{"formula": "FeSi-type osmium monosilicide", "sg": "P2₁3", "xc": "AFQMC on the volume (with the RPA's size correction and r²SCAN's curve)", "AFQMC atomic volume [Å³ per atom]": 13.51, "AFQMC bulk modulus [GPa]": 223, "experiment": "volume = 13.22 Å³/atom (diffraction)"}